According to HSE06, VMn2Si (space group F-43m) (remark: doubtful) has a theoretical bandgap energy of 0.00 eV.
At the PET-OMat-S (machine-learned potential) level, GaIr2W (space group P4/mmm) shows an arithmetic mean of the Voigt and Reuss shear moduli of 114.8 GPa, a Young's modulus (Voigt–Reuss–Hill average) of 299.4 GPa, a second-order elastic constant C11 of 491.8 GPa, a second-order elastic constant C12 of 127.0 GPa, a second-order elastic constant C13 of 176.1 GPa and a second-order elastic constant C33 of 356.1 GPa.
According to rev-vdW-DF2, Zr2TiHfS2Se6 (space group Pm) (SL with (m, n) = (1, 1)) has a mean atomic volume of 23.6 Å^3/atom.
At the r2SCAN level, Pd2Cu2Ni3Mo (space group Pm) (SL with (m, n) = (2, 2)) shows a formation enthalpy of 0.11 eV/atom.
At the PET-MAD-S 1.6 (machine-learned potential) level, AlWNbTa (space group P4/mmm) (SL with (m, n) = (2, 2)) shows a second-order elastic constant C44 of 80.59 GPa, a ν_VRH of 0.308, a longitudinal sound velocity vl (polycrystalline) of 4.709 km/s, a vt (polycrystal) of 2.479 km/s and an elastic Debye temperature θD of 322.5 K.
At the PBEsol level, Sn6TeSe (space group Pmm2) (2 + 2 superlattice) shows a mean atomic volume of 27.8 Å^3/atom.
Measurements on CrB2 (P6/mmm) find an ordered moment of 0.5 μB (for Cr, in a cycloidal order, by neutron scattering, on a very thin sample). At the PBEsol level, AlB2-type chromium diboride shows a near-Fermi-level density of states (DOS, window half-width ≈ 0.4 eV) of 0.768 states/eV per atom, a spin polarization near the Fermi level of 41.84 %, a maximum local spin moment of 0.557 Bohr magnetons, a magnetocrystalline anisotropy energy E_MCA (positive favors an easy axis) of 0.019 meV atom⁻¹, a volumetric magnetocrystalline anisotropy Kmc (positive for easy axis, negative for easy plane) of 0.415 MJ/m³ and an orbital magnetic moment of the most magnetic element of -0.015 Bohr magnetons.
According to r2SCAN, PdLuLiSi (space group F-43m) has a mean atomic volume of 15.9 Å^3/atom.
According to PET-OMAD-S (machine-learned potential), Cu2Zr2SiGeP2 (space group P21/m) (SL with (m, n) = (2, 2)) has an arithmetic mean of the Voigt and Reuss shear moduli of 83.92 GPa, a Young's modulus (Voigt–Reuss–Hill average) of 208.4 GPa, a ν_VRH of 0.241, a longitudinal sound velocity vl (polycrystalline) of 6.146 km/s, a vt (polycrystal) of 3.588 km/s and an elastic Debye temperature θD of 480.0 K.
In experiments on ZnS (P63mc), the hole mass is 1.4 m_e (along c, top), the shear modulus is 33.3 GPa (single crystal), the Young's modulus is 87.3 GPa (single crystal), the C11 is 124 GPa (single crystal, ultrasonic), the C12 is 60 GPa (wurtzite (2H), single crystal, 298 K) and the C13 is 46 GPa (single crystal, ultrasonic). At the PBEsol level, 2H-zinc monosulfide shows a hole eff. mass (directional harmonic avg.) of 0.438 m_e, an arithmetic mean of the Voigt and Reuss shear moduli of 33.78 GPa, a Young's modulus (Voigt–Reuss–Hill average) of 88.63 GPa, a second-order elastic constant C11 of 126.3 GPa, a second-order elastic constant C12 of 59.83 GPa and a second-order elastic constant C13 of 46.74 GPa.
According to BEEF-vdW, Nb2SiB (space group P63/mmc) has a near-Fermi-level density of states (DOS, window half-width ≈ 0.4 eV) of 0.441 states/eV per atom.
According to PBEsol, AlInCu2S2TeSe (space group P1) (SL with (m, n) = (1, 1)) has a mean atomic volume of 22.1 Å^3/atom.
At the PBEsol level, Al3CuNiCo (space group Pmmm) (SL with (m, n) = (1, 1)) shows a density of 6.076 g/cm³, a mean NN distance of 2.468 Å, a lattice parameter a of 2.875 Å, a b lattice parameter of 4.072 Å, a c-axis length of 12.24 Å and an average distance d_avg from Ni to the 8 nearest atoms of 2.484 Å.
When TiAl3 (I4/mmm) is measured, the formation enthalpy is -35 kcal/mol (298 K). According to PBEsol, D022 titanium trialuminide has a formation enthalpy of -0.41 eV/atom.
According to HSEsol, a 2D slab of gallium monoselenide (GaSe) (bilayer, parallel stacking, Se over Se) has a theoretical direct band gap of 2.429 eV.
At the rev-vdW-DF2 level, a 2D slab of ZnPbSe2 (bilayer, parallel stacking, Se over Se) shows a near-Fermi-level density of states (DOS, window half-width ≈ 0.2 eV) of 0.391 states/eV per atom and a binding energy per unit area between the two layers of 0.484 J m⁻².
According to r2SCAN, SnGa2Al2Ca2Ge (space group Cmm2) (SL with (m, n) = (2, 2)) has a theoretical bandgap energy of 0.00 eV.
According to EAM (force field), Ag2AuNi (space group R3m) has a B0 of 121 GPa.
At the PBEsol level, Zr2Hf2C3S (space group Cmmm) (SL with (m, n) = (1, 1)) shows a mean atomic volume of 13.6 Å^3/atom.
At the HSE06 level, SnThS3 (space group P21/m) shows a lattice parameter a of 8.025 Å, a b lattice parameter of 3.990 Å, a c-axis length of 8.506 Å, a density of 5.913 g/cm³, a mean NN distance of 2.732 Å and a lattice angle β of the conventional cell of 112.8 degrees.
At the r2SCAN level, WNbC2 (space group Pmc21) (SL with (m, n) = (2, 2)) shows a near-Fermi-level density of states (DOS, window half-width ≈ 0.4 eV) of 0.533 states/eV per atom.
According to MS0, LuSe2 (space group P4/nmm) (remark: doubtful: it includes the strain energy of another functional's geometry) has a formation enthalpy of -1.48 eV/atom.
According to LAK, Pt4La (space group I4/mmm) has a mean atomic volume of 20.4 Å^3/atom.
At the LDA level, Ta2Te2Se3S3 (space group Pm) (1 + 1 superlattice) shows a near-Fermi-level density of states (DOS, window half-width ≈ 0.4 eV) of 0.316 states/eV per atom.